{"formula": "trigonal InAlSb₂", "sg": "P3m1", "xc": "DFT-PBE", "elastic stiffness constant C33 [GPa]": 88.77, "elastic stiffness constant C44 [GPa]": 18.83}
{"formula": "trigonal HfSSe", "sg": "P3m1", "xc": "PBE+D3(BJ)", "elastic stiffness constant C33 [GPa]": 44.92, "elastic stiffness constant C44 [GPa]": 12.85}
{"formula": "AgCuSc2S4", "sg": "I-4", "xc": "DFT-PBEsol", "elastic stiffness constant C33 [GPa]": 92.91, "elastic stiffness constant C44 [GPa]": 9.66, "Poisson's ratio ν_H in the Hill approximation": 0.437, "polycrystalline P-wave velocity [km s⁻¹]": 4.746, "transverse sound velocity v_t of the polycrystalline aggregate [km s⁻¹]": 1.588, "elastic Debye temperature θ_D [K]": 193.1}
{"formula": "rhombohedral InAlO₃", "sg": "R3c", "xc": "DFT-PBE", "elastic stiffness constant C33 [GPa]": 242.2, "elastic stiffness constant C44 [GPa]": 83.52, "Poisson's ratio ν_H in the Hill approximation": 0.264, "polycrystalline P-wave velocity [km s⁻¹]": 7.005, "transverse sound velocity v_t of the polycrystalline aggregate [km s⁻¹]": 3.966, "elastic Debye temperature θ_D [K]": 598.9}
{"formula": "wurtzite cadmium selenide", "observed": "C33 = 83.6 GPa (single crystal, 298 K), C44 = 13.17 GPa (hexagonal, single crystal, constant electric field), Poisson's ratio = 0.38 (polycrystal, 295 K, from pulse-echo speeds of sound), longitudinal speed of sound = 3.86 km/s (single crystal, 300 K, piezoelectrically active mode), transverse speed of sound = 1.59 km/s, Debye temperature = 180 K", "xc": "DFT-PBE", "elastic stiffness constant C33 [GPa]": 74.96, "elastic stiffness constant C44 [GPa]": 12.86, "Poisson's ratio ν_H in the Hill approximation": 0.352, "polycrystalline P-wave velocity [km s⁻¹]": 3.486, "transverse sound velocity v_t of the polycrystalline aggregate [km s⁻¹]": 1.666, "elastic Debye temperature θ_D [K]": 180.3}
{"formula": "tetragonal YAg₂B₂C", "sg": "I4/mmm", "xc": "DFT-PBEsol", "elastic stiffness constant C33 [GPa]": 267.8, "elastic stiffness constant C44 [GPa]": 34.90, "Drude plasma energy ħω_p averaged over directions [eV]": 4.961, "basal-plane Drude plasma energy ħω_p [eV]": 5.088, "Drude plasma energy ħω_p along the c axis [eV]": 4.696, "ρ × λ (directional average) [10⁻¹⁶ Ω m²]": 14.56}
{"formula": "anatase titania", "observed": "TiO2 (phase not stated): Debye temperature = 760 K (limit as T approaches 0 K); TiO2 (rutile, P42/mnm): Poisson's ratio = 0.28, longitudinal speed of sound = 9.21 km/s, transverse speed of sound = 5.04 km/s", "xc": "DFT-PBEsol", "elastic stiffness constant C33 [GPa]": 194.5, "elastic stiffness constant C44 [GPa]": 46.00, "Poisson's ratio ν_H in the Hill approximation": 0.363, "polycrystalline P-wave velocity [km s⁻¹]": 8.316, "transverse sound velocity v_t of the polycrystalline aggregate [km s⁻¹]": 3.853, "elastic Debye temperature θ_D [K]": 574.3}
{"formula": "layered lithium cobaltate", "observed": "Poisson's ratio = 0.24 (pulse-echo ultrasound), longitudinal speed of sound = 6.961 km/s (polycrystal, 95% dense, ultrasonic pulse-echo), transverse speed of sound = 4.088 km/s (polycrystal, 95% dense, ultrasonic pulse-echo)", "xc": "DFT-PBEsol", "elastic stiffness constant C33 [GPa]": 223.2, "elastic stiffness constant C44 [GPa]": 59.99, "Poisson's ratio ν_H in the Hill approximation": 0.260, "polycrystalline P-wave velocity [km s⁻¹]": 7.354, "transverse sound velocity v_t of the polycrystalline aggregate [km s⁻¹]": 4.188, "elastic Debye temperature θ_D [K]": 695.9}
{"formula": "Al3As2Sb", "sg": "P3m1", "xc": "DFT-r2SCAN", "elastic stiffness constant C33 [GPa]": 138.9, "elastic stiffness constant C44 [GPa]": 34.95, "Poisson's ratio ν_H in the Hill approximation": 0.249, "calculated Vickers hardness (empirical relation) [GPa]": 6.006, "polycrystalline P-wave velocity [km s⁻¹]": 5.519, "transverse sound velocity v_t of the polycrystalline aggregate [km s⁻¹]": 3.193}
{"formula": "AlBNP", "sg": "P3m1", "xc": "DFT-r2SCAN", "elastic stiffness constant C33 [GPa]": 408.5, "elastic stiffness constant C44 [GPa]": 90.21, "Poisson's ratio ν_H in the Hill approximation": 0.210, "polycrystalline P-wave velocity [km s⁻¹]": 10.75, "transverse sound velocity v_t of the polycrystalline aggregate [km s⁻¹]": 6.517, "elastic Debye temperature θ_D [K]": 951.4}
{"formula": "trigonal AuGa₂", "sg": "P-3m1", "observed": "AuGa2 (fluorite, Fm-3m): Debye temperature = 196 K", "xc": "DFT-PBE", "elastic stiffness constant C33 [GPa]": 151.2, "elastic stiffness constant C44 [GPa]": 41.09, "Poisson's ratio ν_H in the Hill approximation": 0.343, "polycrystalline P-wave velocity [km s⁻¹]": 3.111, "transverse sound velocity v_t of the polycrystalline aggregate [km s⁻¹]": 1.520, "elastic Debye temperature θ_D [K]": 191.4}
{"formula": "rutile SnO2", "sg": "P42/mnm", "observed": "C33 = 449 GPa (single crystal, ultrasonic pulse superposition), C44 = 103 GPa (single crystal, ultrasonic pulse superposition), Poisson's ratio = 0.291 (polycrystal, 293 K)", "xc": "DFT-PBE", "elastic stiffness constant C33 [GPa]": 349.2, "elastic stiffness constant C44 [GPa]": 83.73, "Poisson's ratio ν_H in the Hill approximation": 0.280}